DFT results

Ir-Co compound IrCo4 in I4/mmm | PBEsol | density of states within about 0.2 eV of the Fermi level: 1.345 states/eV per atom | spin polarisation near the Fermi level: -29.27 % | largest spin moment on one atom: 1.642 μB | Drude plasma energy (mean over directions): 5.558 eV | Drude plasma energy (in the basal plane): 5.981 eV | Drude plasma energy (along c): 4.596 eV
InGaPAs in I212121 | SevenNet-0 (machine-learned potential) | formation energy: -0.29 eV/atom
B1 niobium carbide | r2SCAN (remark: without LO-TO splitting) | highest zone-center phonon: 512 cm-1 [measured: zone-centre TO phonon 17 THz, or 567 cm⁻¹ (zone-centre optical mode, TO and LO not distinguished)]
TiTaC2 in C2/m, +0.75% uniaxial strain along [001] | r2SCAN | lattice constant a: 10.32 Å | lattice constant b: 3.114 Å | lattice constant c: 5.433 Å | density: 9.776 g/cm³ | mean distance to the nearest neighbour: 2.181 Å | shortest distance from C to its first shell of neighbours: 2.175 Å
MgHfOs2C4 (magnesium hafnium osmium carbide) in P4mm | PBE | volume: 12.1 Å³/atom
MgGeSi2As4 in I-4 | PBEsol | density: 4.071 g/cm³ | mean distance to the nearest neighbour: 2.432 Å | lattice constant a: 6.117 Å | lattice constant c: 9.872 Å | mean distance from the As site to its 2 nearest neighbours: 2.372 Å
Ti-Rh-Ni-Al compound Ti2Rh5Ni2Al5 in P4mm | PBEsol | density of states within about 0.4 eV of the Fermi level: 0.584 states/eV per atom
Ba3HfZr2O9 (barium hafnium zirconium oxide) in Cmmm, (001) biaxial strain, ε = +1.5% | PET-OMAD-S (machine-learned potential) | volume: 14.9 Å³/atom
rutile tin dioxide, (001) biaxial strain, ε = +1% | rigid-ion Morse (force field) (remark: without LO-TO splitting) | highest zone-center phonon: 835 cm-1 [measured: unstrained SnO2 (rutile, P42/mnm): highest zone-centre phonon 779.5 cm⁻¹ (powder, 80 K, Raman spectroscopy)]
NaAgF2 (sodium silver fluoride) in P3m1 | vdW-DF2 | volume: 14.8 Å³/atom
TiTa5Al2C4 (titanium tantalum aluminum carbide) in P3m1, -1.6% axial strain in the [11-20] direction | LDA | lattice constant a: 3.067 Å | lattice constant c: 18.88 Å | density: 11.50 g/cm³ | mean distance to the nearest neighbour: 2.252 Å | shortest distance from Ti to its first shell of neighbours: 2.068 Å | longest distance from Ti to its first shell of neighbours: 2.081 Å
WMo3N4 (tungsten molybdenum nitride) in P3m1, (0001) biaxial strain, ε = +0.8% | PET-OMat-S (machine-learned potential) | volume: 10.3 Å³/atom
BaTiO2S in Pm, -2.4% axial strain in the [010] direction | GW (G₀W₀@PBEsol) | theoretical smallest direct gap: 3.417 eV
In3PAs2 in P3m1 | r2SCAN | density: 5.275 g/cm³ | mean distance to the nearest neighbour: 2.600 Å | lattice constant a: 4.271 Å | lattice constant c: 10.47 Å | mean distance from the As site to its 4 nearest neighbours: 2.631 Å
Sr2MnFeO6 (strontium manganese iron oxide) in P4/mmm | PBE (remark: doubtful: it includes the strain energy of another functional's geometry) | formation energy: -2.32 eV/atom
Ti4SeS7, sheet | HSEsol | theoretical smallest direct gap: 0.283 eV
HfO2 (hafnium oxide) in P42/nmc, +0.8% axial strain in the [100] direction | MACE-MPA-0 (machine-learned potential) | energy relative to the unstrained cell: 0.407 meV/atom | uniaxial stress, positive in tension: 1.422 GPa
Hg4ZnSe5 in R3m | PBEsol | density: 7.584 g/cm³ | mean distance to the nearest neighbour: 2.592 Å | lattice constant a: 4.269 Å | lattice constant c: 52.55 Å | mean distance from the Se site to its 4 nearest neighbours: 2.621 Å
Cd2Mg3S4Te in R3m | PBE | theoretical smallest direct gap: 0.362 eV
Sn4GeS3Te2 in R3m | PBE | volume: 27.2 Å³/atom
Bi2IrFeO6 (bismuth iridium iron oxide) in P4mm | r2SCAN (remark: doubtful: it includes the strain energy of another functional's geometry) | formation energy: -1.08 eV/atom
beta-potassium carbonate, +1% axial strain in the [010] direction | PBE | volume: 16.6 Å³/atom [measured: unstrained K2CO3 (P21/c): volume 15.71 Å³/atom (diffraction)]
CdMg3SSe3 in R3m | PBEsol (remark: without LO-TO splitting) | highest zone-center phonon: 315 cm-1
GaAl3S6 (gallium aluminum sulfide) in Cm | r2SCAN | theoretical smallest direct gap: 2.197 eV
Pb2SnTiO6 (lead tin titanium oxide) in Fm-3m, (001) biaxial strain, ε = -1.5% | PBEsol | volume: 12.5 Å³/atom
TiNb2N3 in C2/m, +1% biaxial strain in the (001) plane | SevenNet-l3i5 (machine-learned potential) | volume: 10.6 Å³/atom
TiSn2SSe5, sheet | rev-vdW-DF2 | density of states within about 0.2 eV of the Fermi level: 0.250 states/eV per atom
CoSe in P63/mmc | vdW-DF-C09 | theoretical band gap: 0.00 eV
Ni2Ge (dinickel germanide) in P63/mmc, P = 10 GPa | revPBE (remark: doubtful: the average over energy may be far from the value at the Fermi level itself, and can even change the other way) | density of states within about 0.2 eV of the Fermi level: 0.623 states/eV per atom
cubic barium titanate | LDA | lattice constant a: 3.946 Å | density: 6.301 g/cm³ | mean distance to the nearest neighbour: 2.137 Å | shortest distance from O to its first shell of neighbours: 1.973 Å | longest distance from O to its first shell of neighbours: 1.973 Å [measured: a = 3.996 Å (cubic perovskite), density 6.02 g/cm³ (cubic)]
MoReC2Te2 in P2/m, in the MoReC2Se2 lattice | LDA | mean distance to the nearest neighbour: 2.148 Å | mean distance from the Te site to its 4 nearest neighbours: 2.556 Å
Ta-Mo compound TaMo in Pm-3m | revPBE | volume: 17.0 Å³/atom